Computed values

ordered Ta₀.₅Nb₀.₅P (No. 44) by r2SCAN meta-GGA → volume 15.8 Å³ per atom
NaSrNb2O6F (I-4m2) by r2SCAN meta-GGA → volume 14.7 Å³ per atom
GaAlBi2 (R3m) by r2SCAN+rVV10 → volume 31.7 Å³ per atom
CsK₃Ag₂P₂ (No. 6) by r2SCAN+rVV10 → volume 29.2 Å³ per atom
C6H10N4 (P21/c) by r2SCAN+rVV10 → volume 7.8 Å³ per atom; vs measured: volume = 7.84 Å³/atom (150 K, diffraction)
LiPmGeO₄ (No. 60) by r2SCAN meta-GGA → volume 11.6 Å³ per atom
Cs₆HgBr₅ (No. 12) by r2SCAN+rVV10 → volume 48.5 Å³ per atom
Ce₂Te₇O₁₇Cl₂ (No. 13) by r2SCAN meta-GGA → volume 17.7 Å³ per atom; vs measured: volume = 17.18 Å³/atom (100 K, diffraction)
Y4Ga2S (C2/m) by r2SCAN meta-GGA → volume 24.7 Å³ per atom
ordered Ba₀.₅Ca₀.₅I₂ (No. 10) by r2SCAN+rVV10 → volume 45.6 Å³ per atom
Sc₃Ag₂Sn₄ (No. 12) by r2SCAN meta-GGA → volume 22.8 Å³ per atom
C12H11N5O2S (P-1) by r2SCAN+rVV10 → volume 10.2 Å³ per atom
Zr4Zn2In (Cc) by r2SCAN meta-GGA → volume 20.6 Å³ per atom
CsNb3SBr7 (P21/c) by r2SCAN+rVV10 → volume 27.2 Å³ per atom
Y₅PdSe₄ (No. 12) by r2SCAN meta-GGA → volume 24.2 Å³ per atom
ordered Hf₀.₅Ti₀.₅W₇ (No. 65) by r2SCAN meta-GGA → volume 16.1 Å³ per atom